At the band alignment (HSE06, as a correction to r²SCAN) level, the (110) surface of Zn2SiO4 (space group I-42d) (against: CdTe) (remark: about 2.1 eV less on a face of like energy) shows a HSE06 VBO for holes coming from CdTe of 4.02 eV.

At the DFT-r2SCAN level, a (110)-oriented surface of chalcopyrite BeSiAs2 shows a specific surface energy of 1.00 J m-2.

At the DFT-r2SCAN level, MoSn15Ge8Si8 (space group C2) shows a D_calc of 5.03 g/cc and a cohesive energy per atom of 3.68 eV atom⁻¹.

At the DFT-r2SCAN level, a (130)-oriented surface of Ta3ZnN (space group Cmcm) shows a WF of 4.36 eV.

According to DFT-r2SCAN, MnFe3Si4 (space group R3) has a maximum on-site magnetic moment of 2.22 Bohr magnetons, a saturation magnetisation μ_0M_s of 0.68 T, a Fermi-level spin polarization magnitude of 80 % and a magnetic energy difference ΔE = E_other − EFM (lowest-energy other order) of 12 meV per magnetic atom.

According to DFT-r2SCAN, a (11-20)-oriented surface of Bi3Zn2Ta3O14 (space group R-3m) has a specific surface energy of 0.80 J m-2.

At the DFT-r2SCAN level, a (10-17)-oriented surface of BiIn(BO3)2 (space group R-3) shows a specific surface energy of 0.70 J m-2.

At the DFT-r2SCAN level, Na14LiCuSi16O16N16 (space group P1) (NSP calculation) shows a volume of 11.5 Å^3/atom.

At the DFT-PBEsol level, CoZn (space group Pmma) shows a maximum on-site magnetic moment of 1.29 Bohr magnetons, a saturation magnetisation μ_0M_s of 0.00 T, a Fermi-level spin polarization magnitude of 0.00 % and a magnetic energy difference ΔE = E_other − EFM (lowest-energy other order) of -5 meV per magnetic atom.

According to DFT-HSE06, GdAg8CuHg14Ga8S32 (space group P1) has a calculated energy gap of 1.23 eV.

At the DFT-r2SCAN level, KSc22C17 (space group P-1) shows a formation enthalpy of -0.52 eV atom⁻¹.

According to DFT-r2SCAN, the (0001) surface of Pt2Nb4N3 (space group P-3m1) (slab: large) has a F adsorption energy (r2SCAN) of 0.22 eV.

According to r²SCAN+rVV10, Rb2YHfO3N (space group Cmce) has a bulk modulus of 100 GPa.

At the r²SCAN+rVV10 level, a (001)-oriented surface of Ge12Sb (space group C2/m) shows a specific surface energy of 0.37 J m-2.

According to r²SCAN+U, at the ground state's structure, BaSi2O2N2 (space group Pbcn) has an estimated depth of the Ce³⁺ 5d level below the conduction band edge of 0.81 eV.

At the DFT-r2SCAN level, Mo2SiTeSe3S2 (space group P21/c) shows a D_calc of 4.58 g/cc, an energy above the lowest-energy combination of other phases of 42 meV atom⁻¹ and a cohesive energy per atom of 4.16 eV atom⁻¹.

At the DFT-r2SCAN level, MgSn2O5 (space group Cmcm) shows a net magnetization of 0.00 μB/atom.

At the DFT-r2SCAN level, Cs3NaW2S8 (space group P-3m1) shows a volume of 32.6 Å^3/atom.

At the r²SCAN+rVV10 level, Ni(BF4)F2 (space group C2/m) shows a formation enthalpy of -2.46 eV atom⁻¹.

According to DFT-r2SCAN, Bi2Sn2O7 (space group P41212) has a calculated minimum vertical gap between the valence and conduction bands of 3.12 eV.

At the r²SCAN+rVV10 level, ScAs2I9 (space group P1) shows a shear modulus of elasticity of 10 GPa and a Young's modulus E of 24 GPa.

At the DFT-r2SCAN level, NiCr2Te3 (space group R-3c) shows a net magnetization of 1.00 μB/atom.

At the DFT-r2SCAN level, Mo3Zn2N (space group P4132) shows a net magnetization of 0.00 μB/atom.

At the DFT-r2SCAN level, GaTi3N3 (space group P4/nmm) shows a formation enthalpy of -1.54 eV atom⁻¹.

According to DFT-r2SCAN, Ga2SbAs (space group Pmc21) has a D_calc of 5.43 g/cc, an energy above the lowest-energy combination of other phases of 36 meV atom⁻¹ and a cohesive energy per atom of 3.07 eV atom⁻¹.

At the DFT-r2SCAN level, Be2Si5O12 (space group C2) shows a net magnetization of 0.00 μB/atom.

At the HSE06 with spin-orbit coupling level, Al2SbAs (space group P-4m2) shows an Eg,dir − Eg (HSE06+SOC) of 0.00 eV and a SOC-induced band gap narrowing (HSE06) of 0.20 eV.

According to DFT-r2SCAN, a (121)-oriented surface of AgPbAuO2 (space group C2/c) has a specific surface energy of 0.60 J m-2.

According to a learned potential, on a structure that the potential relaxed and DFT didn't, Ni2Si (dinickel silicide) (space group Fm-3m) has a MLIP-relaxed volume (no DFT relaxation) of 12.19 Å^3/atom, an E_f (MLIP energy and geometry, not DFT-relaxed) of -0.357 eV atom⁻¹ and a ML-potential decomposition energy (negative if stable, structure relaxed by the potential and not by DFT) of 194 meV atom⁻¹. As measured, Ni2Si (Pnma) has a formation enthalpy of -33.5 kcal/mol (298 K). As measured, Ni2Si (P63/mmc) has a volume of 10.51 Å³/atom (diffraction).

At the r²SCAN+U level, Ni5V2O8 (space group Immm) shows a D_calc of 5.95 g/cc and an energy above the lowest-energy combination of other phases of 70 meV atom⁻¹.

At the DFT-r2SCAN level, Pt2CdZn (space group P4/mmm) shows a D_calc of 15.17 g/cc, an energy above the lowest-energy combination of other phases of -6 meV atom⁻¹, a cohesive energy per atom of 4.00 eV atom⁻¹ and a Fermi-level density of states of 0.23 per eV per atom.

At the r²SCAN+rVV10 level, NaDyTe2 (space group R-3m) (remark: 4f levels left out) shows a calculated energy gap of 1.43 eV.